DFT results

LDA run on monoclinic NbS₂Cl₂ in C2/m finished: calculated direct gap Eg,dir = 1.261 eV
HSE06 run on Ga3Al2P5 in R3m, (11-20) surface, 7.8 Å film finished: calculated direct gap Eg,dir = 2.413 eV
PBE run on tetragonal SrHBr(100) in P4/nmm, 12.5 Å film finished: calculated direct gap Eg,dir = 3.687 eV
HSE06@PBE run on wurtzite ZnO(10-10), 8.5 Å film finished: calculated direct gap Eg,dir = 2.618 eV [lab value: bulk ZnO (P63mc): band gap 3.44 eV]
r²SCAN+D4 run on trigonal Al₂NP(11-20) in P3m1, 15.7 Å film finished: calculated direct gap Eg,dir = 0.914 eV
HSE06@PBE run on monoclinic In₅GaSe₆ in Cm, two-dimensional structure, 1 layer finished: calculated direct gap Eg,dir = 2.364 eV
r2SCAN run on Sc3AlN4 in R-3m, (11-20) surface, 7.8 Å film finished: calculated direct gap Eg,dir = 0.568 eV
PBEsol run on galena (PbS) in Fm-3m, (001) surface plane, 14.7 Å film finished: calculated direct gap Eg,dir = 0.682 eV [lab value: bulk PbS (rocksalt, Fm-3m): smallest direct gap 0.41 eV (300 K, direct)]
PBE0@PBE run on orthorhombic Ge₅Si(010) in Imm2, 18.2 Å film, hydrogen-capped finished: calculated direct gap Eg,dir = 2.026 eV
HSE06 run on trigonal ordered Hg₀.₅Zn₀.₅S₀.₅Se₀.₅(11-20) in P3m1, 6.0 Å film finished: calculated direct gap Eg,dir = 2.522 eV
HSE03 run on trigonal In₃As₂Sb(11-20) in P3m1, 6.6 Å film finished: calculated direct gap Eg,dir = 0.974 eV
r2SCAN run on orthorhombic ordered Si₀.₅Ge₀.₅(100) in Iba2, 13.5 Å film, hydrogen-capped (remark: doubtful: the gap is so narrow that the bands may be crossed or inverted) finished: calculated direct gap Eg,dir = 0.081 eV
HSE06@PBE run on rhombohedral Sb₂SeTe₂ in R3m, two-dimensional structure, 1 layer finished: calculated direct gap Eg,dir = 1.280 eV [lab value: bulk Sb2SeTe2 (R-3m): band gap 0.34 eV (296 K, optical transmission)]
HSE06@PBE run on GaB2N3 in Imm2 finished: calculated direct gap Eg,dir = 4.591 eV
PBEsol run on BaS, (110) slab, about 11 Å thick finished: calculated direct gap Eg,dir = 1.591 eV
HSE06@PBE run on monoclinic ordered Ga₀.₂₅Al₀.₇₅As(010) in Cm, 6.0 Å film finished: calculated direct gap Eg,dir = 1.628 eV [lab value: bulk Ga0.25Al0.75As (alloy, F-43m): smallest direct gap 2.42 eV (300 K, Schottky barrier photoresponse)]
HSE06 run on rhombohedral YInTeSe(11-20) in R3m, 6.3 Å film finished: calculated direct gap Eg,dir = 1.859 eV
optB88-vdW run on monoclinic HfS₃ in P2₁/m, two-dimensional structure, 1 layer finished: calculated direct gap Eg,dir = 1.153 eV [lab value: HfS3 (monoclinic ZrSe3-type, P21/m): smallest direct gap 2.3 eV (nanostructure, UV-vis-NIR absorption)]
PBE+D3(BJ) run on ZrSnS4 in P2/m, sheet, 3 layers finished: calculated direct gap Eg,dir = 0.895 eV
HSE06 run on sinoite (Si₂N₂O), (010) surface plane, 5.5 Å film finished: calculated direct gap Eg,dir = 4.071 eV
vdW-DF run on tetragonal AlScGaN₃(110) in I4mm, 8.6 Å film finished: calculated direct gap Eg,dir = 1.659 eV
PBE+D3(BJ) run on rhombohedral ordered In₀.₅Ga₀.₅S in R3m finished: calculated direct gap Eg,dir = 0.934 eV
HSE06@PBE run on rutile GeO₂ in P4₂/mnm finished: calculated direct gap Eg,dir = 2.980 eV [lab value: band gap 4.6 eV (rutile)]
GLLB-SC run on orthorhombic ordered SnS₀.₅Se₀.₅ in Amm2, two-dimensional structure, 1 layer (remark: doubtful) finished: calculated direct gap Eg,dir = 1.866 eV
PBE run on layered hexagonal AlN(11-20) in P6₃/mmc, 16.5 Å film finished: calculated direct gap Eg,dir = 2.127 eV [lab value: AlN (F-43m): smallest direct gap 5.93 eV (film, spectroscopic ellipsometry)]
HSE06@PBE run on trigonal ordered Al₀.₅Ga₀.₅N(11-20) in P3m1, 6.3 Å film finished: calculated direct gap Eg,dir = 3.413 eV
HSEsol run on cubic Cu₂O(111) in Pn-3m, 9.8 Å film finished: calculated direct gap Eg,dir = 1.903 eV [lab value: bulk Cu2O (cuprite, Pn-3m): band gap 2.0 eV]
PBEsol run on rocksalt ScN(110) in Fm-3m, 12.8 Å film (remark: doubtful: the gap is so narrow that the bands may be crossed or inverted) finished: calculated direct gap Eg,dir = 0.623 eV [lab value: bulk ScN (rock-salt, Fm-3m): smallest direct gap 2.1 eV]
HSE06+D3(BJ)-ATM run on rhombohedral ordered Ga₀.₇₅Al₀.₂₅As(11-20) in R3m, 10.0 Å film finished: calculated direct gap Eg,dir = 1.768 eV [lab value: Ga0.75Al0.25As (alloy, F-43m): band gap 1.81 eV (film, 300 K, direct, reflectivity)]
PBE run on fluorite CdF₂(110), 5.6 Å film finished: calculated direct gap Eg,dir = 2.817 eV [lab value: bulk CdF2 (Fm-3m): smallest direct gap 8.7 eV]
HSE06@PBE run on rhombohedral Sn₃SSe₅ in R3 finished: calculated direct gap Eg,dir = 1.401 eV [lab value: Sn3SSe5 (alloy, P-3m1): optical gap 1.41 eV (300 K, piezoreflectance)]
HSE06@PBE run on β-Ga2O3 in C2/m, (100) surface, 17.9 Å film finished: calculated direct gap Eg,dir = 3.959 eV [lab value: bulk Ga2O3 (β, C2/m): smallest direct gap 4.9 eV (ARPES)]